Computed values

When InGa7Se7S (P3m1) (+1% uniaxial strain along [11-20]) is calculated with PBE+D3(BJ), the electron effective mass is 0.11 mₑ. When CdBe3Te4 (P-43m) is calculated with SevenNet-l3i5 (machine-learned potential), the v_L (polycrystal) is 3.772 km s⁻¹, the aggregate shear-wave velocity V_S is 2.058 km s⁻¹ and the θ_D^el is 230.1 K. When orthorhombic Sn2Cd2S3Te (Pmmm) is calculated with WC, the cell volume per atom is 23.8 Å3/atom. We ran WC on zinc-blende ZnS (F-43m) (-0.5% strain applied along the [110] axis) and found that its strain-induced change in total energy is 0.105 meV/atom and its uniaxial stress (+ tensile, − compressive) is -0.369 GPa. When trigonal Au6Cs4S5 (P31m) is calculated with r2SCAN, the cell volume per atom is 33.4 Å3/atom. Experiment gives it a volume of 32.04 Å³/atom (diffraction). When rhombohedral AlSc3N4 (R-3m) is calculated with PBEsol, the cell volume per atom is 10.4 Å3/atom. When orthorhombic SnCo2Si (Imm2) (biaxially strained by -2% in the (100) plane) is calculated with PBE, the lattice parameter a is 5.167 Å, the lattice parameter b is 7.810 Å, the cell parameter along the c axis is 8.628 Å, the volumetric mass density is 7.572 g/cm^3, the mean NN distance is 2.392 Å and the smallest first-neighbour distance of tin is 2.476 Å. When Sc3Ga5BAl3N12 (P31m) (-3% biaxial strain in the (10-10) plane, other dimensions held) is calculated with PBEsol (remark: without LO-TO splitting), the ω_max(Γ) is 860 cm^-1. We ran r2SCAN on an ultrathin sheet of ZrHfN2Br2 (uniaxial ΔL/L_0 = +3% along the in-plane direction orthogonal to a shortest lattice vector) and found that its electron effective mass is 0.57 mₑ. We ran BLYP on trigonal Zn2HgCd3Te6 (P3m1) (P = 6 GPa) and found that its electron effective mass is 0.07 mₑ. When Sr3HfZr2O9 (Cmmm) is calculated with PBE (remark: doubtful), the hole effective mass (harmonic mean over directions) is 1.259 mₑ. We ran WC on rhombohedral NbTaSi2 (R-3m) (P = 4 GPa) and found that its average DOS within approximately ±0.2 eV of the Fermi level is 0.630 states/eV per atom and its mean Fermi velocity ⟨v_F⟩ is 5.050 10⁵ m/s. We ran WC on cubic hafnium(III) nitride (Fm-3m) (at the lattice parameters of NbN) and found that its calculated band gap is 0.00 eV. In the lab, unstrained HfN (Fm-3m) shows a band gap of 0 eV (a metal, no gap). When rhombohedral Al2InBSb4 (R3m) is calculated with LDA (remark: doubtful), the average DOS within approximately ±0.2 eV of the Fermi level is 0.068 states/eV per atom. When PbSrHfSnO6 (Pmmm) (at 3 GPa) is calculated with MACE-MPA-0 (machine-learned potential), the lowest optical-branch frequency at the BZ center (negative for an imaginary mode) is -149.0 cm^-1. When tetragonal Zr2TaN3 (I4/mmm) is calculated with r2SCAN, the ΔE_f is -1.64 eV atom⁻¹. We ran PBE on tetragonal Fe2NdSb2 (I4/mmm) and found that its calculated band gap is 0.00 eV. When SrO2 (I4/mmm) is calculated with HSE06, the calculated minimum direct band gap is 4.668 eV. When tetragonal NbW4 (I4/mmm) is calculated with PET-OMat-S (machine-learned potential) (remark: without LO-TO splitting), the ω_max(Γ) is 245 cm^-1. When hexagonal TiHfN2 (P-6m2) is calculated with PET-MAD-S 1.6 (machine-learned potential) (remark: without LO-TO splitting), the ω_max(Γ) is 681 cm^-1. We ran PBEsol on trigonal copper(I) aluminate (P3m1) and found that its mean Fermi velocity ⟨v_F⟩ is 1.122 10⁵ m/s. We ran PBE on trigonal titanium(IV) oxide (P3121) and found that its total energy with respect to the rutile-type structure is 5.15 meV/atom. When Cd4Se2STe (Pmm2) (+3% uniaxial strain along [100], other dimensions held) is calculated with r2SCAN (remark: doubtful), the hole effective mass (harmonic mean over directions) is 0.256 mₑ. We ran PBE on cubic perovskite caesium lead fluoride (biaxially strained by -2% in the (001) plane) and found that its cell volume per atom is 22.8 Å3/atom. As measured, unstrained CsPbF3 (Pm-3m) has a volume of 21.77 Å³/atom (diffraction). When orthorhombic VGaS4 (Cmcm) (biaxially strained by -0.8% in the (001) plane) is calculated with PBEsol, the cell volume per atom is 20.0 Å3/atom. When NdSn2Pb (P4/mmm) is calculated with PET-OMat-S (machine-learned potential), the stiffness matrix element C44 is 21.42 GPa, the Voigt-Reuss-Hill Poisson ratio ν_VRH is 0.377, the v_L (polycrystal) is 2.799 km s⁻¹, the aggregate shear-wave velocity V_S is 1.244 km s⁻¹ and the θ_D^el is 137.1 K. We ran r2SCAN on tetragonal Ga4NP3 (P-4m2) (shear strain of +6.75% between the [100] and [001] directions) and found that its lowest optical-branch frequency at the BZ center (negative for an imaginary mode) is 89.24 cm^-1. When PtTe2 (P-3m1) is calculated with PBEsol, the average DOS within approximately ±0.2 eV of the Fermi level is 0.419 states/eV per atom and the mean Fermi velocity ⟨v_F⟩ is 5.926 10⁵ m/s. We ran PBE on orthorhombic In3Sb2As (C2221) and found that its relative energy vs. I-4m2 ordering is -6.036 meV/atom. When B20 RuGe (biaxially strained by +2% in the (111) plane) is calculated with GW (G0W0@PBE) (remark: doubtful: the step to a band edge, which was taken from another method's bands, may not hold here), the calculated minimum direct band gap is 0.291 eV. Experiment gives unstrained RuGe (B20 cubic, P213) a band gap of 0.15 eV (ceramic, electrical resistivity). When ε-TiH2 (I4/mmm) is calculated with PBE, the average DOS within approximately ±0.2 eV of the Fermi level is 0.419 states/eV per atom, the shear modulus (VRH average) is 21.51 GPa, the Hill Young's modulus E_H is 61.38 GPa, the stiffness matrix element C11 is 212.9 GPa, the stiffness matrix element C12 is 106.4 GPa and the stiffness matrix element C13 is 118.7 GPa. When cubic Ti4FeMnO8 (F-43m) (biaxially strained by -2% in the (001) plane) is calculated with PBEsol, the volumetric mass density is 4.828 g/cm^3, the mean NN distance is 1.972 Å, the smallest first-neighbour distance of titanium is 2.021 Å, the longest Ti–neighbour distance in the first coordination sphere is 2.038 Å and the (001) out-of-plane strain is 2.768 %.